{"compound": "NiAuMg2", "space_group": "P4/mmm, No. 123", "method": "rMS-RPBEl", "volume [Å³/atom]": 16}
{"compound": "ScK2CsP2O8", "space_group": "P-3m1, No. 164", "system": "under uniaxial strain of -2.4% in the [11-20] direction", "method": "DFT (r2SCAN)", "volume [Å³/atom]": 15, "expt.": "unstrained ScK2CsP2O8 (P-3m1): volume 14.72 Å³/atom (293 K, diffraction)"}